Relaxed structures from a DFT study of interstitial Co in TiO2 (I41/amd)

They can include metastable forms and reference structures, such as a clean host or a free molecule. Learned potentials proposed many of the starting structures, and made any amorphous part.

A periodic cell (CoO48Ti24, charge +5), relaxed in HSE06 with forces of up to 0.12 eV/Å left:
73
Lattice="0 0 9.58 -7.5551 7.5551 0 -9.4438 -1.8888 4.79" pbc="T T T"
Ti -3.703 2.862 1.192
Ti -7.368 6.71 1.157
O -9.445 6.299 1.379
O -5.616 2.85 1.589
O -7.602 2.743 3.094
O -11.285 6.687 3.092
O -7.611 6.669 3.081
O -3.785 2.847 3.176
Ti -5.706 -0.927 3.598
Ti -5.634 2.806 3.596
Ti -9.41 2.708 3.656
Ti -9.482 6.723 3.657
O -9.448 0.893 3.983
O -5.662 0.939 4.001
O -1.882 0.984 3.984
O -13.12 4.723 4.005
O -9.437 4.718 3.974
O -5.754 4.712 4.003
O -9.428 2.804 5.514
O -13.132 2.851 5.547
O -9.476 6.63 5.516
O -9.516 -0.951 5.579
O -5.612 -0.955 5.558
O -5.737 2.836 5.557
Ti -9.443 4.714 5.773
Ti -13.175 4.741 5.928
Ti -5.709 4.692 5.925
Ti -9.413 0.905 6.007
Ti -5.666 0.94 5.986
Ti -1.92 0.971 6.003
O -15.053 4.703 6.344
O -7.556 0.893 6.388
O -11.315 0.967 6.409
O -3.779 1.006 6.389
O -11.199 4.726 6.533
O -7.695 4.712 6.535
O -5.667 0.93 7.944
O -1.902 0.867 7.947
O -9.432 0.996 7.948
O -13.302 4.715 7.96
O -5.586 4.723 7.957
Ti -11.317 0.986 8.345
Ti -7.544 0.92 8.352
Ti -3.79 0.96 8.351
Ti -15.208 4.728 8.404
Ti -7.322 4.683 8.376
Ti -11.564 4.751 8.375
O -9.445 4.715 8.694
O -7.581 -0.959 8.797
O -11.417 2.849 8.799
O -7.454 2.822 8.803
O -3.751 2.837 8.795
O -11.431 6.611 8.804
O -7.471 6.585 8.801
O -15.216 4.695 10.337
Co -9.445 4.718 10.338
O -11.267 0.943 10.368
O -7.611 0.914 10.364
O -3.727 0.968 10.365
O -11.286 4.727 10.414
O -7.603 4.708 10.412
Ti -11.521 2.724 10.734
Ti -7.632 -0.984 10.768
Ti -7.367 2.688 10.759
Ti -11.525 6.748 10.758
O -9.443 3.136 10.963
O -13.28 2.846 11.132
O -9.465 -0.96 11.2
O -5.72 -0.963 11.167
O -11.278 2.761 12.66
O -7.549 -0.978 12.756
Ti -9.465 -0.998 13.134
Ti -13.124 2.817 13.197

A periodic cell (CoO48Ti24, charge +4, net moment 3 μB), relaxed in HSE06:
73
Lattice="0 0 9.58 -7.5551 7.5551 0 -9.4438 -1.8888 4.79" pbc="T T T"
Ti -3.728 2.879 1.189
Ti -7.421 6.75 1.181
O -9.445 6.425 1.471
O -5.636 2.856 1.593
O -7.571 2.74 3.125
O -11.317 6.686 3.123
O -7.573 6.673 3.116
O -3.782 2.834 3.165
Ti -5.693 -0.934 3.598
Ti -9.42 2.724 3.584
Ti -5.646 2.814 3.596
Ti -9.474 6.707 3.585
O -9.45 0.909 3.967
O -5.661 0.939 4.005
O -1.878 0.967 3.968
O -13.153 4.723 4.005
O -9.435 4.716 3.954
O -5.718 4.711 4.003
O -9.436 2.819 5.494
O -13.169 2.852 5.55
O -9.471 6.616 5.496
O -5.638 -0.955 5.565
O -9.484 -0.921 5.574
O -5.712 2.837 5.563
Ti -9.442 4.715 5.766
Ti -13.201 4.741 5.943
Ti -5.683 4.693 5.942
Ti -5.667 0.941 5.98
Ti -1.911 0.922 5.994
Ti -9.422 0.953 5.995
O -7.558 0.92 6.388
O -11.32 0.978 6.4
O -3.778 0.978 6.388
O -15.072 4.708 6.36
O -11.219 4.726 6.494
O -7.673 4.713 6.495
O -5.667 0.933 7.942
O -1.899 0.863 7.945
O -9.436 0.999 7.945
O -5.628 4.721 7.95
O -13.259 4.712 7.952
Ti -7.545 0.923 8.349
Ti -11.327 0.976 8.338
Ti -3.79 0.959 8.347
Ti -11.472 4.742 8.346
Ti -7.415 4.692 8.347
Ti -15.166 4.719 8.392
O -9.445 4.716 8.551
O -7.557 -0.956 8.791
O -11.426 2.842 8.825
O -7.446 2.829 8.824
O -3.769 2.834 8.789
O -11.439 6.605 8.825
O -7.46 6.591 8.827
O -15.183 4.695 10.341
O -11.301 0.912 10.362
O -7.589 0.902 10.362
O -3.752 0.98 10.364
Co -9.445 4.719 10.352
O -11.234 4.721 10.462
O -7.655 4.714 10.46
Ti -7.606 -1.001 10.767
Ti -11.468 2.683 10.759
Ti -7.413 2.67 10.771
Ti -11.48 6.765 10.769
O -13.261 2.846 11.148
O -9.444 3.011 11.053
O -9.46 -0.971 11.191
O -5.702 -0.969 11.172
O -7.551 -0.967 12.746
O -11.316 2.755 12.695
Ti -9.454 -0.988 13.128
Ti -13.168 2.827 13.185

A periodic cell (CoO48Ti24, charge +1, net moment 2 μB), relaxed in HSE06:
73
Lattice="0 0 9.58 -7.5551 7.5551 0 -9.4438 -1.8888 4.79" pbc="T T T"
Ti -3.761 2.841 1.19
Ti -7.495 6.659 1.195
O -5.648 2.795 1.614
O -9.446 6.574 1.566
O -7.561 2.807 3.155
O -3.777 2.826 3.172
O -11.328 6.614 3.155
O -7.561 6.614 3.156
Ti -5.679 -0.944 3.596
Ti -9.439 2.797 3.6
Ti -5.661 2.822 3.593
Ti -9.452 6.636 3.602
O -9.442 0.938 3.996
O -5.661 0.939 4.008
O -1.884 0.94 3.996
O -13.201 4.718 4
O -9.438 4.716 4.017
O -5.676 4.714 4
O -9.453 -0.936 5.565
O -5.657 -0.947 5.562
O -13.234 2.834 5.564
O -9.444 2.829 5.554
O -5.692 2.828 5.562
O -9.457 6.607 5.554
Ti -9.444 4.715 5.949
Ti -9.435 0.94 5.986
Ti -5.666 0.939 5.982
Ti -1.899 0.937 5.985
Ti -13.218 4.725 5.969
Ti -5.669 4.706 5.968
O -7.557 0.936 6.394
O -11.331 0.956 6.399
O -3.779 0.955 6.394
O -11.314 4.722 6.407
O -7.575 4.726 6.408
O -15.094 4.766 6.393
O -13.239 4.703 7.945
O -5.648 4.723 7.947
O -9.442 0.945 7.952
O -5.667 0.934 7.951
O -1.892 0.923 7.953
O -9.443 4.708 8.07
Ti -7.554 0.94 8.365
Ti -3.78 0.938 8.366
Ti -11.334 0.954 8.363
Ti -15.116 4.721 8.385
Ti -11.37 4.722 8.353
Ti -7.515 4.712 8.352
O -7.552 -0.951 8.798
O -11.348 2.821 8.796
O -7.521 2.822 8.792
O -3.771 2.83 8.799
O -11.356 6.612 8.792
O -7.535 6.612 8.796
Co -9.456 4.726 10.21
O -11.332 0.927 10.355
O -7.574 0.932 10.352
O -3.774 0.95 10.353
O -15.108 4.713 10.354
O -11.474 4.719 10.381
O -7.434 4.719 10.381
Ti -7.573 -0.963 10.769
Ti -11.393 2.776 10.771
Ti -7.49 2.769 10.772
Ti -11.403 6.665 10.776
O -9.444 2.873 11.143
O -9.448 -0.954 11.19
O -5.69 -0.9 11.194
O -13.24 2.785 11.183
O -11.326 2.813 12.734
O -7.557 -0.96 12.754
Ti -9.446 -0.965 13.153
Ti -13.215 2.823 13.175

A periodic cell (CoO48Ti24, charge +3), relaxed in HSE06:
73
Lattice="0 0 9.58 -7.5551 7.5551 0 -9.4438 -1.8888 4.79" pbc="T T T"
Ti -3.815 2.867 1.203
Ti -7.457 6.709 1.282
O -5.709 2.961 1.61
O -9.465 6.689 1.562
O -3.806 2.784 3.148
O -7.566 2.843 3.183
O -7.571 6.633 3.175
O -11.362 6.655 3.181
Ti -5.76 -0.929 3.634
Ti -9.433 2.818 3.597
Ti -5.68 2.833 3.592
Ti -9.486 6.626 3.633
O -9.447 0.941 4.032
O -5.722 0.943 4.009
O -1.892 0.947 4.006
O -13.182 4.728 4.025
O -9.449 4.726 4.026
O -5.626 4.731 4.017
O -9.353 -0.941 5.583
O -5.734 -0.946 5.568
O -13.185 2.834 5.561
O -9.467 2.839 5.58
O -5.635 2.843 5.577
O -9.464 6.614 5.558
Ti -13.218 4.726 5.942
Ti -9.446 0.979 6.028
Ti -5.677 0.954 5.993
Ti -1.927 0.967 5.988
Ti -9.426 4.715 5.952
Ti -5.599 4.716 5.953
O -11.346 0.908 6.395
O -3.792 0.942 6.402
O -7.552 1.002 6.438
O -15.105 4.611 6.392
O -11.342 4.709 6.41
O -7.552 4.684 6.403
O -5.649 0.824 7.976
O -9.456 0.988 7.981
O -1.91 1.041 7.956
O -9.447 4.651 8.023
O -13.253 4.841 7.986
O -5.636 4.796 7.973
Ti -11.355 0.918 8.347
Ti -11.459 4.634 8.302
Ti -7.431 4.619 8.293
Ti -7.543 0.917 8.383
Ti -3.783 0.992 8.377
Ti -15.139 4.723 8.433
O -7.617 -0.938 8.815
O -11.447 2.838 8.793
O -7.435 2.831 8.811
O -3.804 2.836 8.78
O -7.903 6.571 8.847
O -11.007 6.57 8.853
Co -9.456 5.671 9.582
O -11.355 0.956 10.344
O -11.01 4.77 10.318
O -7.907 4.77 10.31
O -7.555 0.949 10.386
O -3.923 0.954 10.354
O -15.176 4.723 10.352
Ti -7.646 -0.951 10.782
Ti -11.296 2.789 10.771
Ti -7.576 2.792 10.79
Ti -11.484 6.719 10.873
O -5.722 -1.011 11.191
O -9.48 -0.923 11.21
O -9.448 2.745 11.21
O -13.191 2.928 11.179
O -11.322 2.819 12.747
O -7.611 -1.031 12.776
Ti -9.507 -0.893 13.184
Ti -13.156 2.846 13.173

A periodic cell (CoO48Ti24, charge +2, net moment 1 μB), relaxed in HSE06 with forces of up to 0.15 eV/Å left:
73
Lattice="0 0 9.58 -7.5551 7.5551 0 -9.4438 -1.8888 4.79" pbc="T T T"
Ti -3.749 2.859 1.187
Ti -7.465 6.694 1.191
O -9.447 6.53 1.515
O -5.646 2.833 1.605
O -7.568 2.776 3.14
O -11.32 6.65 3.142
O -7.57 6.643 3.14
O -3.779 2.827 3.167
Ti -5.683 -0.943 3.598
Ti -9.438 2.779 3.592
Ti -5.658 2.822 3.594
Ti -9.456 6.653 3.601
O -9.447 0.931 3.99
O -5.661 0.939 4.006
O -1.881 0.945 3.99
O -13.177 4.72 3.999
O -9.438 4.715 4.006
O -5.696 4.713 3.999
O -9.443 2.829 5.533
O -9.46 6.604 5.538
O -5.657 -0.952 5.564
O -9.458 -0.932 5.57
O -13.208 2.841 5.556
O -5.693 2.833 5.562
Ti -9.442 4.713 5.909
Ti -9.431 0.944 5.987
Ti -5.667 0.939 5.978
Ti -1.903 0.932 5.988
Ti -13.208 4.729 5.967
Ti -5.675 4.703 5.965
O -7.558 0.936 6.392
O -11.327 0.962 6.402
O -3.779 0.958 6.392
O -15.087 4.726 6.384
O -11.289 4.723 6.431
O -7.6 4.721 6.432
O -5.667 0.933 7.946
O -9.441 0.966 7.95
O -13.238 4.71 7.947
O -5.649 4.719 7.946
O -1.893 0.899 7.95
O -9.443 4.697 8.178
Ti -11.379 4.728 8.35
Ti -7.551 0.932 8.358
Ti -3.784 0.949 8.358
Ti -11.335 0.955 8.357
Ti -15.12 4.717 8.383
Ti -7.509 4.707 8.352
O -7.554 -0.954 8.793
O -11.378 2.831 8.807
O -7.495 2.826 8.804
O -3.769 2.833 8.791
O -11.383 6.607 8.805
O -7.508 6.603 8.808
O -15.139 4.706 10.346
O -11.33 0.922 10.358
O -7.569 0.918 10.354
O -3.775 0.963 10.356
O -11.344 4.722 10.41
Co -9.447 4.73 10.368
O -7.551 4.719 10.411
Ti -7.585 -0.981 10.766
Ti -11.418 2.74 10.766
Ti -7.46 2.73 10.767
Ti -11.435 6.707 10.77
O -9.444 2.909 11.088
O -9.454 -0.957 11.191
O -5.692 -0.942 11.186
O -13.245 2.826 11.171
O -7.555 -0.961 12.749
O -11.319 2.786 12.717
Ti -9.446 -0.965 13.146
Ti -13.213 2.83 13.172

A periodic cell (CoO48Ti24, charge +2, net moment 3 μB), relaxed in HSE06 with forces of up to 0.15 eV/Å left:
73
Lattice="0 0 9.58 -7.5551 7.5551 0 -9.4438 -1.8888 4.79" pbc="T T T"
Ti -3.74 2.851 1.194
Ti -7.458 6.677 1.187
O -5.634 2.8 1.613
O -9.434 6.466 1.553
O -11.336 6.633 3.142
O -7.556 6.622 3.146
O -7.549 2.8 3.151
O -3.768 2.834 3.174
Ti -5.689 -0.939 3.605
Ti -9.427 2.789 3.589
Ti -5.652 2.822 3.6
Ti -9.456 6.645 3.586
O -9.442 0.941 3.986
O -5.659 0.94 4.013
O -1.877 0.937 3.983
O -13.199 4.717 4.001
O -9.441 4.718 4.031
O -5.675 4.718 4.001
O -9.441 2.827 5.545
O -9.46 6.607 5.542
O -5.655 -0.95 5.563
O -9.457 -0.933 5.57
O -13.221 2.834 5.562
O -5.692 2.83 5.564
Ti -9.439 4.71 5.924
Ti -9.424 0.948 5.987
Ti -5.665 0.942 5.984
Ti -1.904 0.919 5.988
Ti -13.213 4.731 5.956
Ti -5.688 4.704 5.955
O -7.552 0.937 6.395
O -11.324 0.954 6.399
O -3.778 0.955 6.395
O -11.303 4.72 6.429
O -7.588 4.722 6.418
O -15.085 4.757 6.387
O -9.435 0.95 7.947
O -1.894 0.912 7.947
O -13.247 4.708 7.943
O -5.64 4.723 7.942
O -5.662 0.925 7.954
O -9.432 4.715 8.174
Ti -11.427 4.725 8.343
Ti -7.551 0.943 8.364
Ti -3.78 0.941 8.36
Ti -11.322 0.956 8.353
Ti -15.138 4.726 8.396
Ti -7.48 4.709 8.351
O -7.558 -0.948 8.8
O -11.331 2.823 8.808
O -7.508 2.822 8.796
O -3.769 2.824 8.802
O -11.349 6.606 8.808
O -7.521 6.616 8.799
Co -9.496 4.718 10.213
O -11.328 0.922 10.361
O -7.581 0.936 10.359
O -3.765 0.948 10.366
O -15.124 4.715 10.354
O -11.456 4.715 10.375
O -7.453 4.72 10.361
Ti -7.602 -0.963 10.767
Ti -11.452 2.733 10.776
Ti -7.445 2.755 10.773
Ti -11.467 6.701 10.781
O -9.431 2.976 11.136
O -9.455 -0.951 11.189
O -5.706 -0.899 11.189
O -13.255 2.786 11.172
O -11.331 2.796 12.718
O -7.559 -0.958 12.753
Ti -9.45 -0.969 13.151
Ti -13.205 2.821 13.186

A periodic cell (CoO48Ti24, charge +4, net moment 1 μB), relaxed in HSE06 with forces of up to 0.14 eV/Å left:
73
Lattice="0 0 9.58 -7.5551 7.5551 0 -9.4438 -1.8888 4.79" pbc="T T T"
Ti -3.723 2.873 1.19
Ti -7.396 6.725 1.165
O -9.442 6.419 1.4
O -5.628 2.849 1.594
O -7.584 2.732 3.107
O -11.304 6.694 3.105
O -7.579 6.673 3.096
O -3.785 2.839 3.167
Ti -5.691 -0.935 3.595
Ti -9.421 2.711 3.584
Ti -5.647 2.814 3.593
Ti -9.471 6.718 3.585
O -9.437 4.716 3.915
O -9.456 0.9 3.959
O -5.661 0.939 4.004
O -1.874 0.976 3.96
O -13.135 4.725 4.01
O -5.737 4.709 4.008
O -9.433 2.813 5.471
O -9.471 6.622 5.473
O -5.614 -0.957 5.566
O -9.477 -0.929 5.569
O -5.736 2.84 5.564
O -13.151 2.857 5.552
Ti -9.443 4.715 5.732
Ti -9.419 0.934 5.989
Ti -5.667 0.941 5.98
Ti -1.914 0.941 5.988
Ti -13.175 4.742 5.955
Ti -5.71 4.693 5.954
O -7.558 0.907 6.382
O -11.317 0.972 6.397
O -3.778 0.991 6.382
O -15.05 4.718 6.359
O -11.17 4.726 6.537
O -7.725 4.712 6.539
O -5.667 0.932 7.937
O -1.901 0.863 7.939
O -9.433 0.998 7.939
O -13.259 4.708 7.961
O -5.629 4.728 7.959
Ti -7.545 0.917 8.348
Ti -11.323 0.982 8.336
Ti -3.789 0.964 8.346
Ti -15.171 4.716 8.393
Ti -11.485 4.746 8.397
Ti -7.403 4.687 8.399
O -9.444 4.718 8.738
O -7.559 -0.964 8.791
O -11.429 2.839 8.814
O -7.44 2.817 8.812
O -3.768 2.841 8.788
O -11.444 6.616 8.815
O -7.455 6.595 8.815
O -15.2 4.69 10.343
O -11.306 0.919 10.357
O -7.588 0.902 10.356
O -3.752 0.981 10.358
O -11.288 4.723 10.461
Co -9.45 4.718 10.451
O -7.604 4.711 10.458
Ti -11.493 2.707 10.744
Ti -7.611 -0.994 10.767
Ti -7.402 2.685 10.757
Ti -11.491 6.754 10.756
O -9.445 3.017 10.984
O -13.283 2.832 11.146
O -9.463 -0.964 11.188
O -5.709 -0.96 11.173
O -7.548 -0.971 12.749
O -11.31 2.755 12.675
Ti -9.457 -0.994 13.126
Ti -13.162 2.829 13.185

A periodic cell (CoO48Ti24, charge +5, net moment 2 μB), relaxed in HSE06 with forces of up to 0.16 eV/Å left:
73
Lattice="0 0 9.58 -7.5551 7.5551 0 -9.4438 -1.8888 4.79" pbc="T T T"
Ti -3.718 2.886 1.19
Ti -7.396 6.76 1.161
O -9.448 6.409 1.363
O -5.626 2.863 1.59
O -7.59 2.729 3.099
O -11.298 6.698 3.097
O -7.598 6.673 3.086
O -3.783 2.845 3.168
Ti -5.699 -0.93 3.593
Ti -9.411 2.71 3.602
Ti -5.64 2.81 3.59
Ti -9.481 6.721 3.601
O -9.436 4.716 3.932
O -9.455 0.898 3.963
O -5.661 0.939 4
O -1.874 0.978 3.963
O -13.129 4.726 4.006
O -5.74 4.708 4.004
O -9.429 2.815 5.48
O -13.14 2.86 5.547
O -9.477 6.62 5.481
O -5.62 -0.956 5.563
O -9.486 -0.92 5.571
O -5.73 2.838 5.561
Ti -9.443 4.715 5.741
Ti -13.196 4.748 5.934
Ti -5.686 4.687 5.932
Ti -9.417 0.943 6.001
Ti -5.667 0.941 5.98
Ti -1.916 0.932 6
O -7.557 0.906 6.386
O -11.316 0.973 6.401
O -3.78 0.993 6.386
O -15.061 4.711 6.352
O -11.176 4.729 6.554
O -7.719 4.71 6.557
O -1.902 0.849 7.945
O -5.667 0.932 7.942
O -9.432 1.012 7.945
O -13.286 4.709 7.96
O -5.601 4.724 7.958
Ti -7.543 0.91 8.345
Ti -11.321 0.974 8.331
Ti -3.792 0.972 8.343
Ti -15.202 4.717 8.397
Ti -11.545 4.746 8.377
Ti -7.342 4.689 8.377
O -9.445 4.715 8.739
O -7.574 -0.964 8.786
O -7.432 2.835 8.827
O -3.754 2.842 8.783
O -11.435 2.855 8.826
O -11.454 6.598 8.829
O -7.451 6.578 8.827
O -15.213 4.687 10.339
O -11.299 0.91 10.359
O -7.581 0.89 10.358
O -3.759 0.992 10.359
Co -9.445 4.719 10.401
O -11.223 4.723 10.505
O -7.666 4.712 10.503
Ti -11.491 2.672 10.739
Ti -7.616 -1.009 10.768
Ti -3.95 -0.77 10.757
Ti -7.388 2.65 10.758
O -9.442 3.027 10.943
O -13.271 2.845 11.139
O -9.465 -0.965 11.193
O -5.712 -0.976 11.169
O -11.289 2.755 12.666
O -7.551 -0.977 12.75
Ti -9.461 -0.985 13.122
Ti -13.13 2.83 13.187

A periodic cell (CoO48Ti24, charge +5, net moment 4 μB), relaxed in HSE06 with forces of up to 0.24 eV/Å left:
73
Lattice="0 0 9.58 -7.5551 7.5551 0 -9.4438 -1.8888 4.79" pbc="T T T"
Ti -3.733 2.895 1.183
Ti -7.428 6.778 1.177
O -9.449 6.524 1.453
O -5.637 2.873 1.588
O -7.571 2.724 3.122
O -11.317 6.705 3.121
O -7.581 6.681 3.108
O -3.779 2.87 3.16
Ti -5.699 -0.933 3.591
Ti -9.409 2.685 3.581
Ti -5.642 2.814 3.589
Ti -9.485 6.747 3.581
O -9.437 4.717 3.898
O -9.456 0.888 3.953
O -5.662 0.939 3.998
O -1.873 0.989 3.952
O -13.131 4.725 4
O -5.743 4.709 3.999
O -9.434 2.813 5.478
O -13.152 2.855 5.537
O -9.471 6.622 5.48
O -5.643 -0.954 5.558
O -9.449 -0.913 5.559
O -5.706 2.835 5.559
Ti -9.443 4.715 5.714
Ti -13.22 4.748 5.922
Ti -5.664 4.685 5.92
Ti -5.666 0.94 5.975
Ti -1.915 0.919 5.995
Ti -9.416 0.957 5.997
O -15.076 4.692 6.342
O -7.554 0.931 6.387
O -11.32 0.965 6.391
O -3.781 0.965 6.387
O -11.201 4.731 6.507
O -7.693 4.707 6.508
O -5.667 0.933 7.948
O -1.901 0.86 7.936
O -9.433 1.006 7.937
O -13.276 4.711 7.953
O -5.611 4.725 7.952
Ti -7.543 0.904 8.338
Ti -11.322 0.982 8.315
Ti -3.792 0.977 8.337
Ti -11.523 4.748 8.329
Ti -7.365 4.687 8.33
Ti -15.197 4.716 8.387
O -9.445 4.716 8.66
O -7.571 -0.957 8.775
O -3.757 2.835 8.774
O -11.359 2.879 8.829
O -7.502 2.857 8.832
O -11.386 6.576 8.834
O -7.528 6.554 8.831
O -11.334 0.904 10.347
O -15.197 4.69 10.327
O -7.551 0.885 10.353
O -3.789 0.996 10.353
O -11.192 4.723 10.569
Co -9.444 4.718 10.617
O -7.696 4.712 10.567
Ti -7.6 -1.019 10.759
Ti -3.924 -0.758 10.773
Ti -7.413 2.637 10.774
Ti -11.459 2.656 10.753
O -9.441 2.911 11.033
O -13.256 2.859 11.131
O -9.46 -0.962 11.183
O -5.701 -0.986 11.166
O -7.555 -1.001 12.74
O -11.309 2.748 12.686
Ti -9.458 -0.993 13.106
Ti -13.137 2.83 13.18

A periodic cell (CoO48Ti24, charge +4, net moment 3 μB), relaxed in DD-RSH-CAM with forces of up to 0.14 eV/Å left:
73
Lattice="0 0 9.58 -7.5551 7.5551 0 -9.4438 -1.8888 4.79" pbc="T T T"
Ti -3.731 2.879 1.188
Ti -7.417 6.76 1.186
O -9.444 6.421 1.49
O -5.637 2.844 1.604
O -7.574 2.736 3.116
O -11.315 6.693 3.116
O -7.569 6.681 3.11
O -3.782 2.834 3.153
Ti -5.693 -0.934 3.6
Ti -9.424 2.728 3.585
Ti -5.645 2.813 3.597
Ti -9.47 6.703 3.586
O -9.449 0.914 3.978
O -5.663 0.939 4.015
O -1.881 0.964 3.979
O -13.164 4.722 4.013
O -9.438 4.717 3.961
O -5.712 4.712 4.011
O -9.436 2.821 5.484
O -13.177 2.851 5.541
O -9.466 6.614 5.486
O -5.644 -0.956 5.554
O -9.468 -0.918 5.565
O -5.701 2.837 5.553
Ti -9.442 4.715 5.765
Ti -13.207 4.741 5.943
Ti -5.678 4.694 5.941
Ti -5.667 0.941 5.979
Ti -1.911 0.92 5.995
Ti -9.423 0.956 5.995
O -7.559 0.926 6.398
O -11.321 0.973 6.408
O -3.778 0.966 6.398
O -15.074 4.717 6.371
O -11.217 4.726 6.495
O -7.676 4.712 6.495
O -5.667 0.935 7.932
O -1.897 0.874 7.937
O -9.437 0.993 7.936
O -13.253 4.715 7.936
O -5.636 4.719 7.934
Ti -7.544 0.922 8.346
Ti -11.33 0.969 8.336
Ti -3.791 0.959 8.344
Ti -11.464 4.739 8.34
Ti -7.424 4.694 8.342
Ti -15.154 4.72 8.393
O -9.446 4.715 8.546
O -7.558 -0.956 8.8
O -11.425 2.839 8.839
O -7.451 2.831 8.837
O -3.771 2.834 8.798
O -11.434 6.603 8.839
O -7.463 6.595 8.84
O -15.169 4.695 10.331
Co -9.445 4.719 10.341
O -11.314 0.908 10.353
O -7.578 0.901 10.352
O -3.761 0.981 10.353
O -7.627 4.715 10.448
O -11.262 4.72 10.452
Ti -7.603 -1 10.767
Ti -3.927 -0.781 10.774
Ti -11.471 2.672 10.765
Ti -7.41 2.663 10.774
O -9.446 3.014 11.071
O -9.459 -0.971 11.199
O -5.699 -0.958 11.183
O -13.259 2.833 11.159
O -7.551 -0.964 12.735
O -11.32 2.749 12.69
Ti -9.45 -0.98 13.127
Ti -13.179 2.825 13.185

A periodic cell (CoO48Ti24, charge +1, net moment 2 μB), relaxed in DD-RSH-CAM with forces of up to 0.13 eV/Å left:
73
Lattice="0 0 9.58 -7.5551 7.5551 0 -9.4438 -1.8888 4.79" pbc="T T T"
Ti -3.743 2.853 1.187
Ti -7.464 6.686 1.186
O -5.631 2.821 1.625
O -9.436 6.502 1.556
O -11.338 6.613 3.125
O -7.555 6.613 3.136
O -7.522 2.785 3.168
O -3.767 2.817 3.155
Ti -5.685 -0.94 3.6
Ti -9.431 2.8 3.602
Ti -5.643 2.824 3.608
Ti -9.459 6.624 3.588
O -9.434 0.94 4.006
O -5.647 0.935 4.02
O -1.881 0.897 3.963
O -13.209 4.724 4.013
O -9.423 4.705 4.036
O -5.664 4.719 4.021
O -9.457 6.59 5.53
O -9.449 -0.933 5.559
O -5.667 -0.949 5.551
O -13.219 2.839 5.56
O -9.432 2.829 5.556
O -5.685 2.824 5.557
Ti -13.22 4.724 5.949
Ti -5.665 0.942 5.984
Ti -1.904 0.933 5.96
Ti -9.433 0.952 5.988
Ti -9.437 4.717 5.959
Ti -5.648 4.706 5.98
O -11.323 0.945 6.39
O -7.553 0.939 6.405
O -3.784 0.935 6.4
O -15.092 4.744 6.393
O -11.314 4.728 6.423
O -7.589 4.72 6.435
O -9.436 0.944 7.938
O -5.669 0.945 7.941
O -1.892 0.931 7.932
O -13.255 4.721 7.935
O -5.672 4.727 7.976
O -9.449 4.722 8.13
Ti -11.434 4.709 8.336
Ti -7.478 4.711 8.344
Ti -11.33 0.95 8.361
Ti -7.552 0.945 8.362
Ti -3.775 0.944 8.353
Ti -15.138 4.719 8.397
O -7.562 -0.948 8.807
O -11.352 2.82 8.758
O -7.521 2.821 8.817
O -3.773 2.835 8.804
O -11.37 6.631 8.79
O -7.533 6.622 8.81
O -11.33 0.848 10.286
O -3.772 0.959 10.341
O -15.138 4.72 10.34
Co -9.491 4.705 10.27
O -11.436 4.778 10.335
O -7.57 0.931 10.351
O -7.487 4.725 10.353
Ti -7.597 -0.966 10.766
Ti -11.4 2.735 10.777
Ti -7.45 2.748 10.792
Ti -11.459 6.693 10.762
O -9.451 -0.963 11.198
O -5.707 -0.904 11.196
O -13.311 2.814 11.238
O -9.366 2.955 11.188
O -7.561 -0.953 12.741
O -11.319 2.816 12.77
Ti -9.453 -0.957 13.147
Ti -13.193 2.821 13.167

A periodic cell (CoO48Ti24, charge +3), relaxed in DD-RSH-CAM with forces of up to 0.11 eV/Å left:
73
Lattice="0 0 9.58 -7.5551 7.5551 0 -9.4438 -1.8888 4.79" pbc="T T T"
Ti -3.817 2.873 1.207
Ti -7.45 6.722 1.282
O -5.71 2.939 1.617
O -9.463 6.675 1.564
O -3.808 2.801 3.141
O -7.571 2.838 3.169
O -11.356 6.648 3.168
O -7.574 6.638 3.168
Ti -5.756 -0.926 3.633
Ti -9.434 2.818 3.601
Ti -5.685 2.83 3.589
Ti -9.485 6.622 3.63
O -9.462 0.944 4.039
O -5.711 0.944 4.022
O -1.904 0.944 4.012
O -13.195 4.729 4.03
O -9.447 4.726 4.038
O -5.649 4.73 4.026
O -13.201 2.838 5.55
O -9.466 6.615 5.548
O -9.365 -0.935 5.575
O -5.709 -0.945 5.559
O -9.455 2.841 5.574
O -5.646 2.841 5.563
Ti -13.218 4.729 5.94
Ti -9.445 0.984 6.026
Ti -5.673 0.956 5.996
Ti -1.925 0.967 5.984
Ti -9.427 4.718 5.956
Ti -5.602 4.712 5.954
O -11.346 0.921 6.411
O -3.788 0.947 6.416
O -7.55 0.985 6.444
O -15.101 4.641 6.398
O -11.34 4.703 6.418
O -7.557 4.692 6.417
O -1.909 1.031 7.944
O -5.647 0.846 7.968
O -9.456 0.975 7.964
O -9.449 4.665 8.021
O -13.256 4.81 7.978
O -5.636 4.778 7.962
Ti -11.356 0.912 8.349
Ti -11.463 4.619 8.304
Ti -7.428 4.608 8.298
Ti -7.542 0.911 8.378
Ti -3.777 0.997 8.378
Ti -15.14 4.722 8.433
O -7.601 -0.942 8.826
O -11.436 2.832 8.801
O -7.45 2.824 8.814
O -3.786 2.838 8.796
O -11.014 6.577 8.874
O -7.897 6.581 8.872
Co -9.457 5.67 9.583
O -11.34 0.953 10.337
O -15.162 4.723 10.345
O -11.017 4.761 10.295
O -7.899 4.764 10.29
O -7.572 0.948 10.369
O -3.907 0.96 10.351
Ti -7.645 -0.947 10.785
Ti -11.296 2.786 10.771
Ti -7.582 2.788 10.788
Ti -11.486 6.73 10.869
O -5.722 -0.993 11.203
O -9.477 -0.939 11.219
O -9.45 2.755 11.221
O -13.195 2.909 11.187
O -11.325 2.836 12.737
O -7.606 -1.012 12.768
Ti -9.506 -0.889 13.184
Ti -13.158 2.843 13.17
